PBE predicts that WVO4 (Cmmm, #65) has a density of states within about 0.2 eV of the Fermi level of 0.443 states/eV per atom, a spin polarisation near the Fermi level of 58.85 % and a largest spin moment on one atom of 1.676 μB.

rSCAN gives GaAlAsSb (R3m) a volume of 26.1 Å³ per atom.

PBE gives CuSn3 (P63/mmc, #194) (remark: doubtful) a density of states within about 0.2 eV of the Fermi level of 0.543 states/eV per atom.

PET-OMAD-S (machine-learned potential) gives Sc4AlN5 (C2/m, #12) ((010) plane strained biaxially by +3%, remaining dimensions unchanged) an energy relative to the unstrained cell of 28.51 meV/atom and a mean in-plane stress, positive in tension of 13.51 GPa.

PBE gives Hf3Ni2Ge3 (Cmcm) a formation energy of -0.70 eV per atom.

PET-OMAD-S (machine-learned potential) gives Ru2Rh (Cmcm) (-1% biaxial strain in the (100) plane) a volume of 13.2 Å³ per atom.

GFN1-xTB (tight binding) predicts that GeSi7C4 (P3m1, #156) has a computed band gap of 0.00 eV.

MACE-MPA-0 (machine-learned potential) predicts that LiHTa2O6 (R3, #146) (at 20 GPa) has a volume of 9.0 Å³ per atom.

PBEsol predicts that AgAuCuIn (P3m1, #156) has a formation energy of 0.08 eV per atom.

GFN1-xTB (tight binding) gives InAl3P2As2 (Pmm2) (-1.5% biaxial strain in the (010) plane) a volume of 22.3 Å³ per atom.

PET-MAD-S 1.6 (machine-learned potential) predicts that Ti2CN (R-3m, #166) (uniaxially strained by +4.5% along [1-100], zero transverse strain) has an energy relative to the unstrained cell of 28.72 meV/atom and a uniaxial stress, positive in tension of 19.93 GPa.

In the lab, Si0.5Ge0.5 (alloy, amorphous) shows an optical gap of 1.43 eV (film, hydrogenated a-Si,Ge:H, about 50 at.% Ge, magnetron sputtered, Tauc plot). PBE gives SiGe (Pmma, #51) (-0.8% [001] uniaxial strain) a computed band gap of 0.30 eV.

HSE06@PBE predicts that beta-HfMo2O8 (C2/c) (+2% biaxial strain in the (001) plane) has a computed band gap of 4.66 eV.

r2SCAN gives tantalum phosphide (TaP) (Fm-3m, #225) a density of states within about 0.2 eV of the Fermi level of 0.661 states/eV per atom and a mean Fermi velocity of 7.787 10⁵ m/s.

HSE06 predicts that a sheet of In2GaAlSe6 has a computed band gap of 1.99 eV.

Measurements on ZrN (Fm-3m) find a bulk modulus of 248 GPa. PBEsol gives rock-salt zirconium nitride a bulk modulus of 270 GPa.